DFT results

MACE-MPA-0 (machine-learned potential) gives PtAgCu2 (space group I-4m2) an average volume per atom of 14 Å³ per atom.
Measurements on unstrained ZnTe (F-43m) find a volume of 28.22 Å³/atom (diffraction). PBEsol predicts that ZnTe (space group F-43m) (-1.5% biaxial strain in the (001) plane) has an average volume per atom of 28 Å³ per atom.
When unstrained Au (Fm-3m) is measured, the volume is 16.88 Å³/atom (293 K, diffraction). PBEsol gives Au (space group Fm-3m) (+1% biaxial strain in the (001) plane) an average volume per atom of 17 Å³ per atom.
Experiment gives CaMg2Sb2 (P-3m1) a volume of 28.51 Å³/atom (diffraction). PET-OMAD-S (machine-learned potential) gives CaMg2Sb2 (space group C2/m) an average volume per atom of 28 Å³ per atom.